SnAg<sub>3</sub>Pt<sub>4</sub> (I4/mmm, No. 139), -2.4% (110) biaxial strain
functional: hybrid DFT (HSE06)
remark: doubtful: the k-mesh, or the interpolation on it, may be too coarse
electronic DOS in a window of about ±0.2 eV centered on the Fermi energy: 0.293 states/eV per atom

Nb<sub>3</sub>TiTa<sub>2</sub>C<sub>6</sub> (P3m1, No. 156)
functional: PET-MAD-S 1.6 (machine-learned potential)
remark: without LO-TO splitting
highest phonon wavenumber at q = 0 (without LO–TO splitting): 698 cm^-1

Ga<sub>3</sub>Ru<sub>2</sub>Ti<sub>3</sub> (P-62m, No. 189)
functional: DFT-PBEsol
electronic DOS in a window of about ±0.2 eV centered on the Fermi energy: 0.684 states/eV per atom

M-Nb<sub>2</sub>O<sub>5</sub> (I4/mmm, No. 139), +2% strain along the [110] axis, no transverse cell relaxation
functional: DFT-PBEsol
E(ε) − E(0): 5.196 meV atom⁻¹
stress along the uniaxial loading direction (positive for tension): 5.593 GPa

HfSn3S7Se (R3m)
functional: hybrid DFT (HSE06)
calculated lowest direct band-gap energy E<sub>dir</sub>: 1.567 eV

SrCu4Sn2 (I4/mcm)
functional: vdW-DF3-opt1
average volume per atom: 18.2 Å3/atom

Ni<sub>3</sub>Ir<sub>5</sub> (Cmmm, No. 65)
functional: WC
calculated bandgap: 0.00 eV

Mg<sub>2</sub>PN<sub>3</sub> (Cmc2<sub>1</sub>, No. 36), +1.5% strain along the [001] axis, no transverse cell relaxation
functional: RS-DDH
lowest photon energy hν with α ≥ 10 μm⁻¹: 6.952 eV
spectral reflectance at 589 nm: 9.914 %
real part of the complex refractive index at 589 nm: 1.919
optical extinction coefficient at a wavelength of 589 nm: 0.000
real part of the complex refractive index at 193 nm: 2.354
optical extinction coefficient at a wavelength of 193 nm: 0.003

Sn<sub>5</sub>SSe<sub>4</sub> (C2/m, No. 12), under 1.5 GPa
functional: DFT (r2SCAN)
average volume per atom: 26.0 Å3/atom

Ba2MoO5 (I4mm)
functional: AM05
average volume per atom: 18.1 Å3/atom

NbTaBa<sub>2</sub>O<sub>7</sub> (Amm2, No. 38)
functional: DFT-PBEsol
formation energy per atom: -3.09 eV/atom

AlNdSi<sub>2</sub> (P-3m1, No. 164), +2.4% biaxial strain in (0001), no Poisson relaxation
functional: hybrid DFT (HSE06)
calculated bandgap: 0.00 eV

AlFe<sub>2</sub>B<sub>2</sub> MAB phase, parallel spins
functional: DFT-PBEsol
average volume per atom: 8.9 Å3/atom
experiment: AlFe2B2 (Cmmm): volume 9.28 Å³/atom (diffraction)

Co2NiAl3 (P4/mmm)
functional: TM
electronic DOS in a window of about ±0.2 eV centered on the Fermi energy: 0.554 states/eV per atom

CoTaSi (Pnma, No. 62)
functional: mBEEF
electronic DOS in a window of about ±0.4 eV centered on the Fermi energy: 0.371 states/eV per atom

CO<sub>2</sub> (P4<sub>2</sub>/mnm, No. 136)
functional: HSE06+D3
calculated lowest direct band-gap energy E<sub>dir</sub>: 8.740 eV
reciprocal of the direction-averaged inverse hole effective mass: 3.393 m_e
Hill-averaged shear modulus G<sub>H</sub>: 2.70 GPa
Hill Young's modulus E<sub>H</sub>: 7.05 GPa
elastic tensor component C<sub>11</sub>: 6.14 GPa
elastic tensor component C<sub>12</sub>: 5.60 GPa
experiment: CO2 (solid, Pa-3): Young's modulus 13.12 GPa (80 K)

Fe<sub>2</sub>Sr<sub>3</sub>O<sub>4</sub>F<sub>2</sub> (I4/mmm, No. 139)
functional: DFT-PBEsol
remark: without LO-TO splitting
highest phonon wavenumber at q = 0 (without LO–TO splitting): 595 cm^-1

rock-salt SnSb (Fm-3m, No. 225)
functional: PET-MAD-S 1.6 (machine-learned potential)
average volume per atom: 28.7 Å3/atom
experiment: volume 28.79 Å³/atom (diffraction)

CdGa3 (Cmmm), +1% uniaxial strain along [010]
functional: DFT-PBEsol
remark: doubtful: it relaxed to a cell whose proportions differ from the given one's by over 8%
calculated bandgap: 0.00 eV

urea (CH4N2O) (P-421m), at 6 GPa
functional: HISS
calculated lowest direct band-gap energy E<sub>dir</sub>: 7.763 eV
reciprocal of the direction-averaged inverse hole effective mass: 3.967 m_e
experiment: CH4N2O (P-421m) at ambient pressure: optical gap 6.18 eV (optical data)

Bi<sub>2</sub>Ge<sub>3</sub>O<sub>9</sub> (P6<sub>3</sub>/m, No. 176), -3.6% (11-20) biaxial strain
functional: r2SCAN+D3(BJ)
c-axis lattice parameter: 9.498 Å
calculated density: 6.605 g/cm3
average nearest-neighbor distance ⟨d<sub>NN</sub>⟩: 1.787 Å
shortest O–neighbor distance in the first coordination shell: 1.717 Å
longest O–neighbour distance in the first coordination sphere: 1.796 Å
strain component in the direction normal to (11-20): 2.162 %
experiment: unstrained Bi2Ge3O9 (P63/m): a = 7.006, c = 9.786 Å (diffraction)

C26H16 (P-1), at 1 GPa
functional: rVV10
remark: doubtful: the cell isn't fully relaxed
lowest zone-center optical phonon frequency (negative if imaginary): 53.98 cm^-1

In3Ga4Sb3As4 (R3m)
functional: DFT (r2SCAN)
average volume per atom: 27.9 Å3/atom

RuIr<sub>3</sub>O<sub>8</sub> (Immm, No. 71), under uniaxial strain of +3% in the [100] direction
functional: hybrid DFT (HSE06)
calculated bandgap: 0.00 eV

Ga<sub>2</sub>NbZr<sub>3</sub>C<sub>2</sub> (P-3m1, No. 164)
functional: DFT (r2SCAN)
lattice parameter a: 3.280 Å
c-axis lattice parameter: 27.97 Å
calculated density: 6.755 g/cm3
average nearest-neighbor distance ⟨d<sub>NN</sub>⟩: 2.427 Å

IrFe<sub>5</sub> (P4/mmm, No. 123)
functional: MACE-MPA-0 (machine-learned potential)
elastic tensor component C<sub>44</sub>: 136.7 GPa
VRH Poisson's ratio: 0.297
longitudinal acoustic velocity (polycrystalline average): 5.589 km/s
transverse sound velocity v<sub>t</sub> of the polycrystalline aggregate: 3.005 km/s
θ<sub>D</sub> from elastic constants: 431.5 K

Sn<sub>4</sub>AuCo<sub>2</sub> (R-3m, No. 166), under 5 GPa
functional: PET-OMat-S (machine-learned potential)
average volume per atom: 19.0 Å3/atom

Cu<sub>2</sub>InCd<sub>3</sub>Mg<sub>2</sub> (C222, No. 21), keeping the Mg<sub>2</sub>Cd<sub>3</sub>AgCu<sub>2</sub> lattice
functional: DFT (r2SCAN)
remark: doubtful
electronic DOS in a window of about ±0.2 eV centered on the Fermi energy: 0.356 states/eV per atom

CrInO4 (P-3m1), on the lattice of MoInO4
functional: DFT (r2SCAN)
reciprocal of the direction-averaged inverse hole effective mass: 3.263 m_e

Co<sub>2</sub>FeS<sub>4</sub> (C2/m, No. 12)
functional: DFT-PBEsol
formation energy per atom: -0.56 eV/atom

Sc2GeO5 (C2/c), -2% uniaxial strain along [010]
functional: DFT-PBEsol
total (electronic + ionic) dielectric constant: 12.4

C15 Co<sub>2</sub>Zr
functional: MACE-MPA-0 (machine-learned potential)
remark: without LO-TO splitting
highest phonon wavenumber at q = 0 (without LO–TO splitting): 278 cm^-1